GFN1-xTB (tight binding) predicts that Al4P3Sb (Amm2) has a G_VRH of 31.79 GPa, an aggregate Young's modulus Y (VRH) of 83.06 GPa, a νH of 0.306, an empirical Vickers hardness estimate of 4.800 GPa, a longitudinal wave speed cL in a polycrystal of 6.128 km s⁻¹ and a polycrystalline transverse sound velocity of 3.237 km s⁻¹.
AM05 gives Fe5Pt3Ni2 (P4/mmm) an electronic DOS in a window of about ±0.2 eV centered on the Fermi energy of 0.744 states/eV per atom, an electron spin polarization in an energy window around EF of -49.61 % and a maximum local spin moment of 2.784 Bohr magnetons.
PET-OMat-S (machine-learned potential) gives LaYGa2O6 (P4/mmm) a V/N of 11.6 Å^3/atom.
GFN1-xTB (tight binding) predicts that rhodium (Rh) (Fm-3m) (at 6 GPa) has a V/N of 13.8 Å^3/atom. Experimentally, Rh (Fm-3m) at ambient pressure has a volume of 13.75 Å³/atom (diffraction).
PBE predicts that Al4NPSb2 (R3m) (at 2 GPa) has a V/N of 21.9 Å^3/atom.
AM05 gives HfZrO4 (P4/mmm) (at 8 GPa) a calculated band gap of 3.35 eV.
r2SCANh predicts that Mg2HfTiO6 (Fm-3m) has a calculated direct band gap of 2.659 eV.
r2SCAN gives W2Sn2SSe7 (P3m1) a calculated band gap of 0.00 eV.